{"compound": "Fe3NiB2", "space_group": "Cmcm, orthorhombic", "system": "under biaxial strain of -1% in the (001) plane", "method": "r²SCAN", "lattice constant a [Å]": 7.038, "lattice constant b [Å]": 7.193, "lattice constant c [Å]": 4.222, "density [g/cm³]": 7.703, "mean distance to the nearest neighbour [Å]": 2.130, "shortest distance from Fe to its first shell of neighbours [Å]": 2.155}
{"compound": "Ti4CrAlN2", "space_group": "P-6m2, hexagonal", "method": "PBEsol", "lattice constant a [Å]": 2.934, "lattice constant c [Å]": 13.42, "density [g/cm³]": 4.954, "mean distance to the nearest neighbour [Å]": 2.234, "shortest distance from Cr to its first shell of neighbours [Å]": 2.711, "longest distance from Cr to its first shell of neighbours [Å]": 2.934}
{"compound": "In3Al3N2As4", "space_group": "P3m1, trigonal", "method": "PBEsol", "lattice constant a [Å]": 3.856, "lattice constant c [Å]": 19.43, "density [g/cm³]": 4.999, "mean distance to the nearest neighbour [Å]": 2.285}
{"compound": "CdZn3SeTe3", "space_group": "P3m1", "system": "at 3 GPa", "method": "PBEsol", "lattice constant a [Å]": 4.191, "lattice constant c [Å]": 13.94, "density [g/cm³]": 6.034, "mean distance to the nearest neighbour [Å]": 2.556, "shortest distance from Te to its first shell of neighbours [Å]": 2.568, "longest distance from Te to its first shell of neighbours [Å]": 2.706}
{"compound": "W2Se3Te", "space_group": "Imm2, orthorhombic", "method": "PBE+D3(BJ)", "lattice constant a [Å]": 3.335, "lattice constant b [Å]": 26.22, "lattice constant c [Å]": 5.767, "density [g/cm³]": 9.642, "mean distance to the nearest neighbour [Å]": 2.567, "shortest distance from Se to its first shell of neighbours [Å]": 2.530}
{"compound": "CuGe2SnO5", "space_group": "P3m1, trigonal", "method": "rev-vdW-DF2", "lattice constant a [Å]": 3.173, "lattice constant c [Å]": 15.23, "density [g/cm³]": 5.096, "mean distance to the nearest neighbour [Å]": 2.021, "shortest distance from Sn to its first shell of neighbours [Å]": 2.097, "longest distance from Sn to its first shell of neighbours [Å]": 2.115}
{"compound": "LiZrNbAg", "space_group": "Pmm2", "system": "-1% biaxial strain in the (100) plane", "method": "PBE", "lattice constant a [Å]": 2.790, "lattice constant b [Å]": 4.407, "lattice constant c [Å]": 11.73, "density [g/cm³]": 6.881, "mean distance to the nearest neighbour [Å]": 2.689, "shortest distance from Li to its first shell of neighbours [Å]": 2.576}
{"compound": "CrTi2HfN4", "space_group": "P2/m, monoclinic", "system": "under biaxial strain of -0.8% in the (001) plane", "method": "LDA", "lattice constant a [Å]": 5.069, "lattice constant b [Å]": 2.993, "lattice constant c [Å]": 5.211, "density [g/cm³]": 8.519, "mean distance to the nearest neighbour [Å]": 2.081, "shortest distance from Cr to its first shell of neighbours [Å]": 2.093}
{"compound": "magnesium silicon nitride", "space_group": "R3m, rhombohedral", "system": "under biaxial strain of -3% in the (0001) plane", "measured": "unstrained MgSiN2 (Pna21): density 3140 kg/m³ (ceramic, 300 K)", "method": "PBE", "lattice constant a [Å]": 3.005, "lattice constant c [Å]": 16.14, "density [g/cm³]": 3.173, "mean distance to the nearest neighbour [Å]": 1.772, "shortest distance from Si to its first shell of neighbours [Å]": 1.637, "longest distance from Si to its first shell of neighbours [Å]": 1.637}
{"compound": "B1 indium arsenide", "measured": "InAs (sphalerite, F-43m): density 5.66 g/cm³", "method": "PBEsol", "lattice constant a [Å]": 5.653, "density [g/cm³]": 6.975, "mean distance to the nearest neighbour [Å]": 2.827}
{"compound": "La2YTi3O9", "space_group": "P-3m1, trigonal", "system": "2 GPa", "method": "PBE", "lattice constant a [Å]": 5.548, "lattice constant c [Å]": 6.774, "density [g/cm³]": 6.018, "mean distance to the nearest neighbour [Å]": 2.111, "shortest distance from Ti to its first shell of neighbours [Å]": 1.957, "longest distance from Ti to its first shell of neighbours [Å]": 1.962}
{"compound": "PdPtGeSi", "space_group": "Pm, monoclinic", "system": "-3.6% [001] uniaxial strain", "method": "r²SCAN", "lattice constant a [Å]": 6.172, "lattice constant b [Å]": 3.661, "lattice constant c [Å]": 10.95, "density [g/cm³]": 10.80, "mean distance to the nearest neighbour [Å]": 2.433, "shortest distance from Ge to its first shell of neighbours [Å]": 2.458}
{"compound": "iron(II) selenide", "space_group": "P63/mmc, hexagonal", "measured": "a = 3.61, c = 5.87 Å (NiAs type, composition may deviate from nominal), density 6.7 g/cm³ (hexagonal, 298 K)", "method": "rev-vdW-DF2", "lattice constant a [Å]": 3.775, "lattice constant c [Å]": 4.965, "density [g/cm³]": 7.308, "mean distance to the nearest neighbour [Å]": 2.495, "shortest distance from Fe to another atom [Å]": 2.483}
{"compound": "Hf3ZrN4", "space_group": "Cmmm", "method": "PBE", "lattice constant a [Å]": 6.438, "lattice constant b [Å]": 9.103, "lattice constant c [Å]": 3.216, "density [g/cm³]": 12.03, "mean distance to the nearest neighbour [Å]": 2.259, "shortest distance from Zr to its first shell of neighbours [Å]": 2.309}
{"compound": "diopside (calcium magnesium metasilicate)", "system": "under biaxial strain of +1% in the (001) plane", "measured": "CaMgSi2O6 (C2/c): a = 9.752, b = 8.926, c = 5.248 Å (powder XRD, on the paper's own axes); unstrained CaMgSi2O6 (diopside, C2/c): density 3.275 g/cm³ (298 K)", "method": "r²SCAN", "lattice constant a [Å]": 9.848, "lattice constant b [Å]": 9.000, "lattice constant c [Å]": 5.247, "density [g/cm³]": 3.222, "mean distance to the nearest neighbour [Å]": 1.734, "shortest distance from O to its first shell of neighbours [Å]": 1.595}
{"compound": "BaPbTi2O6", "space_group": "Pmm2, orthorhombic", "system": "under biaxial strain of -3% in the (001) plane", "method": "PBEsol", "lattice constant a [Å]": 3.815, "lattice constant b [Å]": 7.615, "lattice constant c [Å]": 4.481, "density [g/cm³]": 6.840, "mean distance to the nearest neighbour [Å]": 2.006, "shortest distance from Ba to its first shell of neighbours [Å]": 2.725}